Formula, Symmetry, Case, Method, Calculated bandgap energy [eV], expt.
ordered GaP0.25As0.25Sb0.5, "Cm, No. 8", "(010)-oriented surface, slab thickness = 6.2 Å", RPBE, 0.2, -
CuAu-ordered Al0.5Ga0.5N, -, -, HSE06@PBE, 4.0, -
ordered In0.25Al0.75P, "I-42m, No. 121", -, HSE06@PBE, 2.4, -
ordered Ga0.5Al0.5As0.5Sb0.5, "Cm, No. 8", -, GGA-PBEsol, 0.3, -
Pb2NbTiO6, "Pmm2, No. 25", -, HSE06, 0.0, -
wurtzite-derived MgGeN2, -, -, HSE06@PBE, 4.3, "MgGeN2 (Pna21): band gap 4.28 eV (film, optical transmittance)"
2H-WTe2, P63/mmc, "sheet, 2 layers", HSE06@PBE, 1.4, "WTe2 (Pmn21): band gap 0.07 eV (nanostructure, 1 layer, micro-focus laser ARPES at 30-40 K)"
monoclinic Ga2S3, Cc, -, HSE06@PBE, 2.6, band gap 3.2 eV
ordered Na0.75Li0.25Br, "P-43m, No. 215", -, HSE06@PBE, 5.4, -
3R-GaSe, -, "nanosheet, 3 monolayers", HSE06@PBE, 2.1, "GaSe (R3m): band gap 3.5 eV (film, doped, 1 layer, 77 K, Scanning tunnelling spectroscopy)"
WSSe, "R3m, No. 160", "nanosheet, 2 monolayers", HSE06, 1.6, "WSSe (R3m): optical gap 1.84 eV (film, 1 layer, photoluminescence band centre)"
zinc-blende HgS, -, "(110)-oriented surface, slab thickness = 10.4 Å", HSE06, 1.4, "HgS (F-43m): optical gap 0.54 eV (film, absorption edge from transmission and reflection)"